Computed values

r2SCAN run on In2Au3PdCa2 in #156, Sr atom occupying a Ca lattice site (14-fold site), 1/8 substitution finished: lattice constant a = 4.706 Å, lattice constant c = 9.194 Å, mean distance from the doped site to its 14 nearest neighbours = 3.317 Å, change in volume per atom = 1.195 %
r2SCAN run on PtY2N2 in #139, O atom occupying a N lattice site, 1/10 substitution finished: lattice constant a = 3.434 Å, lattice constant c = 12.67 Å, mean distance from the doped site to its 6 nearest neighbours = 2.391 Å, change in volume per atom = -0.512 %
PBEsol run on NpCs2Br6 in #225, S atom occupying a Br lattice site, 1/24 substitution (remark: not the ground state; doubtful: the cells may be in different spin or electronic states, so their differences needn't come from the stated change) finished: lattice constant a = 10.95 Å, change in volume per atom = -0.387 %
r2SCAN run on Mn2W in #227, Cr atom occupying a Mn lattice site, 1/16 substitution finished: lattice constant a = 6.638 Å, mean distance from the doped site to its 6 nearest neighbours = 2.344 Å, change in volume per atom = 0.392 %
HSE06 run on monoclinic WCaSr2O6 finished: lattice constant a = 5.752 Å, lattice constant b = 5.878 Å, lattice constant c = 9.992 Å; vs measured: a = 5.77, b = 5.854 Å (powder X-ray diffraction, on the paper's own axes)
r2SCAN run on Y2SiGe2 in #12 finished: lattice constant a = 7.408 Å, lattice constant b = 8.450 Å, lattice constant c = 3.968 Å, density = 5.565 g/cm³, mean distance to the nearest neighbour = 2.758 Å, mean distance from Ge to its 8 nearest neighbours = 2.877 Å
r2SCAN run on SnAg2LaGe in #107, Si atom occupying a Ge lattice site, 1/5 substitution finished: lattice constant a = 4.460 Å, lattice constant c = 11.39 Å, mean distance from the doped site to its 5 nearest neighbours = 2.578 Å, change in volume per atom = -0.538 %
PBEsol run on NpSb in #225, Sn atom occupying a Sb lattice site, 1/16 substitution finished: lattice constant a = 6.118 Å, mean distance from the doped site to its 6 nearest neighbours = 3.065 Å, change in volume per atom = -0.027 %
r2SCAN run on Pt2BaP3 in #14, Pd atom occupying a Pt lattice site (site 1 of 3), 1/8 substitution finished: lattice constant a = 8.392 Å, lattice constant b = 5.794 Å, lattice constant c = 11.67 Å, mean distance from the doped site to its 4 nearest neighbours = 2.355 Å, change in volume per atom = 0.067 %
r2SCAN run on HgCaSrP2 in #36, Ba atom occupying a Sr lattice site, 1/6 substitution finished: lattice constant a = 4.273 Å, lattice constant b = 16.94 Å, lattice constant c = 6.946 Å, mean distance from the doped site to its 5 nearest neighbours = 3.207 Å, change in volume per atom = 1.139 %
HSE06 run on MgLa2GeO6 in R-3, Sn substituting for Mg, 1 in 4 finished: lattice constant a = 5.632 Å, lattice constant c = 13.38 Å, mean distance from the doped site to its 6 nearest neighbours = 2.292 Å, change in volume per atom = 5.000 %
r2SCAN run on Nb3Si2 in P4/mbm finished: lattice constant a = 6.730 Å, lattice constant c = 3.506 Å
r2SCAN+rVV10 run on SnGe7Se8 in Pm, In substituting for Ge (site 5 of 7), 1 in 14 finished: lattice constant a = 9.172 Å, lattice constant b = 3.834 Å, lattice constant c = 10.98 Å, mean distance from the doped site to its 3 nearest neighbours = 2.776 Å, change in volume per atom = 0.309 %
HSE06 run on orthorhombic perovskite ZrPbO3 in #55 finished: lattice constant a = 5.917 Å, lattice constant b = 11.79 Å, lattice constant c = 8.211 Å; vs measured: a = 4.16, c = 4.11 Å (perovskite, on the paper's own axes)
r2SCAN run on LiSb3O8 in #14, Mg atom occupying a Li lattice site, 1/4 substitution finished: lattice constant a = 5.653 Å, lattice constant b = 4.728 Å, lattice constant c = 10.39 Å, mean distance from the doped site to its 6 nearest neighbours = 2.083 Å, change in volume per atom = 1.465 %
r2SCAN run on In2Y6CO in #225, B atom occupying an O lattice site, 1/4 substitution finished: lattice constant a = 9.759 Å, mean distance from the doped site to its 6 nearest neighbours = 2.467 Å, change in volume per atom = 2.435 %
r2SCAN run on AlGa3P4 in #20, In atom occupying an Al lattice site, 1/8 substitution finished: lattice constant a = 10.95 Å, lattice constant b = 10.94 Å, lattice constant c = 5.471 Å, mean distance from the doped site to its 4 nearest neighbours = 2.508 Å, change in volume per atom = 0.716 %
r2SCAN run on BaCaIrGa in R3m finished: lattice constant a = 4.321 Å, lattice constant c = 24.31 Å
r2SCAN run on La4GaSn3 in Pmm2, Pb substituting for Ga, 1 in 4 finished: lattice constant a = 4.417 Å, lattice constant b = 4.815 Å, lattice constant c = 11.93 Å, mean distance from the doped site to its 2 nearest neighbours = 3.101 Å, change in volume per atom = 0.969 %
r2SCAN run on Al2Fe3Si3 in #2, Ga atom occupying an Al lattice site (15-fold site), 1/8 substitution finished: lattice constant a = 4.564 Å, lattice constant b = 6.277 Å, lattice constant c = 7.396 Å, mean distance from the doped site to its 15 nearest neighbours = 2.778 Å, change in volume per atom = 0.199 %
r2SCAN run on AgZn2AlO4 in I-42m, F substituting for O, 1 in 20 finished: lattice constant a = 4.840 Å, lattice constant c = 8.407 Å, mean distance from the doped site to its 3 nearest neighbours = 2.165 Å, change in volume per atom = 1.603 %
r2SCAN run on SnPt7 in #225, Pd atom occupying a Pt lattice site (next to 12 Pt), 1/28 substitution finished: lattice constant a = 7.964 Å, mean distance from the doped site to its 12 nearest neighbours = 2.814 Å, change in volume per atom = -0.086 %
r2SCAN run on CoIrGe2 in #225 finished: lattice constant a = 6.030 Å
r2SCAN run on Pd12TiLa3 in #123 finished: lattice constant a = 4.133 Å, lattice constant c = 16.45 Å